Simulation summary

Formula	Symmetry	System	Theory	Remark	Result	measured
chalcopyrite silver gallium selenide	-	-	r²SCAN	-	theoretical direct gap E_g^dir 0.84 eV	band gap 1.8 eV (powder, optical band gap)
tetraindium tritelluride	Pnnm, No. 58	-	r2SCAN+rVV10	-	average volume per atom 32.1 Å^3/atom	volume 31.62 Å³/atom (diffraction)
spinel magnesium chromite	-	-	B3LYP	in its own antiferromagnetic order	magnetic moment per atom 0.00 μB/atom	-
La2Ti2O7	P21	-	PBE0	-	theoretical direct gap E_g^dir 5.34 eV	band gap 3.8 eV (monoclinic perovskite)
rhombohedral bismuth selenide	-	-	GGA-PBE	-	unit cell dimension a 4.189 angstrom; lattice parameter c 31.696 angstrom	a = 4.14, c = 28.7 Å (tetradymite, 298 K)
YbB6	Pm-3m	-	vdW-DF2	-	longitudinal sound speed c_l 6.89 km s⁻¹; transverse acoustic velocity 3.93 km s⁻¹; Debye temperature (Θ_D) 558 K	Debye temperature 265 K
cesium silver antimony chloride double perovskite	Fm-3m, No. 225	-	revPBE	-	average volume per atom 34.1 Å^3/atom	volume 30.32 Å³/atom (213 K, diffraction)
lithium fluoride	-	-	vdW-DF-cx	-	longitudinal sound speed c_l 7.30 km s⁻¹; transverse acoustic velocity 4.50 km s⁻¹; Debye temperature (Θ_D) 728 K	longitudinal speed of sound 7.323 km/s (isotropic speed), transverse speed of sound 4.31 km/s, Debye temperature 732 K (measured at about half the Debye temperature)
CASN	Cc, No. 9	-	vdW-DF-cx	-	theoretical direct gap E_g^dir 3.39 eV	CaAlSiN3 (orthorhombic, Cmc21): band gap 4.91 eV
Bi2Mo2O9	P21/c	-	PBE0	-	theoretical direct gap E_g^dir 4.76 eV	band gap 3.1 eV
sodium metaborate	R-3c, No. 167	-	optB86b-vdW	-	average volume per atom 10.9 Å^3/atom	volume 11.08 Å³/atom (diffraction)
rock-salt NaCl	Fm-3m	on the r2SCAN structure	HSE06 with spin-orbit coupling	-	theoretical direct gap E_g^dir 6.51 eV	band gap 8.9 eV
In4(P2S6)3	P21/c	-	r2SCANh	-	E_form -0.51 eV atom⁻¹	-
hexaindium heptasulfide	P2_1/m, No. 11	-	revTPSS	-	average volume per atom 23.0 Å^3/atom	volume 22.86 Å³/atom (diffraction)
chalcopyrite CuGaS2	I-42d	-	LDA	of the electrons alone, at long wavelengths	refractive index 2.97; birefringence δ 0.000499	refractive index 2.67 (chalcopyrite), size of the birefringence 0.0057 (ne < no)
1T-zirconium disulfide	P-3m1, No. 164	-	PBE0	-	ω_max(Γ) with LO-TO splitting 359 cm^-1	-